## rhombohedral NaIO3 in #161
DFT (r2SCAN) results
mean atomic volume: 16 Å³/atom
expt.: NaIO3 (Pna21): volume = 14.94 Å³/atom (diffraction)

## monoclinic Sr2Zn2In2CdGa3 in #5
DFT (r2SCAN) results
mean separation ⟨d⟩ between gallium and its 4 closest neighbors: 2.724 angstrom
mean separation ⟨d⟩ between cadmium and its 4 closest neighbors: 2.799 angstrom